Simulation summary

trigonal Na$_{2}$Sc$_{4}$S$_{5}$ (space group #164)
functional: r2SCAN+rVV10
shear modulus of elasticity: 19 GPa
elastic modulus (E): 51 GPa

Hf2TiSn2C2 (space group R-3m)
functional: r²SCAN
shear modulus of elasticity: 82.1 GPa
elastic modulus (E): 205 GPa

orthorhombic GaOF (space group #62)
functional: r2SCAN+rVV10
shear modulus of elasticity: 40 GPa
elastic modulus (E): 107 GPa

triclinic Y$_{5}$TaWO$_{12}$ (space group #2)
functional: r²SCAN
shear modulus of elasticity: 78 GPa
elastic modulus (E): 202 GPa

monoclinic YSc$_{2}$Ge$_{6}$SbTe$_{12}$ (space group #12)
functional: r²SCAN
shear modulus of elasticity: 24 GPa
elastic modulus (E): 58 GPa

monoclinic SrHg$_{3}$Ru$_{4}$O$_{12}$ (space group #12)
functional: r²SCAN
shear modulus of elasticity: 20 GPa
elastic modulus (E): 55 GPa

R-Nb2O5 (space group C2/m)
functional: r2SCAN+rVV10
shear modulus of elasticity: 55 GPa
elastic modulus (E): 149 GPa
experimental value: Nb2O5 (P2/m): shear modulus 58.5 GPa (polycrystal, 295 K, sonic resonance); Nb2O5 (phase not stated): Young's modulus 180 GPa (298 K)

Cu17Te3S10 (space group C2)
functional: r²SCAN
shear modulus of elasticity: 22 GPa
elastic modulus (E): 60 GPa

cubic Ge$_{6}$SiO$_{8}$ (space group #216)
functional: r²SCAN
shear modulus of elasticity: 24 GPa
elastic modulus (E): 61 GPa

tetragonal Cd$_{9}$Te$_{7}$Se$_{2}$ (space group #115)
functional: r2SCAN+rVV10
shear modulus of elasticity: 13 GPa
elastic modulus (E): 35 GPa

orthorhombic Sc$_{5}$Ta$_{2}$N$_{8}$ (space group #71)
functional: r²SCAN
shear modulus of elasticity: 162 GPa
elastic modulus (E): 388 GPa

hexagonal AcI$_{3}$ (space group #176)
functional: r2SCAN+rVV10
shear modulus of elasticity: 13 GPa
elastic modulus (E): 32 GPa

hexagonal In$_{3}$W$_{4}$N$_{6}$ (space group #187)
functional: r2SCAN+rVV10
shear modulus of elasticity: 101 GPa
elastic modulus (E): 261 GPa

tetragonal Na$_{7}$InCl$_{8}$ (space group #123)
functional: r2SCAN+rVV10
shear modulus of elasticity: 14 GPa
elastic modulus (E): 36 GPa

tetragonal YScSb (space group #129)
functional: r2SCAN+rVV10
shear modulus of elasticity: 48 GPa
elastic modulus (E): 119 GPa

orthorhombic Cu$_{2}$Sc$_{2}$O$_{5}$ (space group #33)
functional: r2SCAN+U
shear modulus of elasticity: 69 GPa
elastic modulus (E): 182 GPa

rhombohedral CaMgTe$_{2}$ (space group #166)
functional: r²SCAN
shear modulus of elasticity: 27 GPa
elastic modulus (E): 68 GPa

hexagonal LiAl$_{3}$ (space group #194)
functional: r²SCAN
shear modulus of elasticity: 38 GPa
elastic modulus (E): 96 GPa

hexagonal La$_{5}$Sn$_{3}$Se (space group #193)
functional: r2SCAN+rVV10
shear modulus of elasticity: 34 GPa
elastic modulus (E): 85 GPa

rhombohedral Ta$_{3}$Au$_{2}$C$_{2}$ (space group #166)
functional: r²SCAN
shear modulus of elasticity: 100 GPa
elastic modulus (E): 260 GPa

orthorhombic Li$_{7}$Ti$_{16}$N$_{24}$ (space group #65)
functional: r²SCAN
shear modulus of elasticity: 145 GPa
elastic modulus (E): 356 GPa

monoclinic ordered BeGe$_{0.5}$Si$_{0.5}$As$_{2}$ (space group #5)
functional: r2SCAN+rVV10
shear modulus of elasticity: 61 GPa
elastic modulus (E): 147 GPa

tetragonal La$_{2}$Si (space group #140)
functional: r²SCAN
shear modulus of elasticity: 27 GPa
elastic modulus (E): 68 GPa

AuVO4 (space group P21/m)
functional: r2SCAN+rVV10
shear modulus of elasticity: 16 GPa
elastic modulus (E): 42 GPa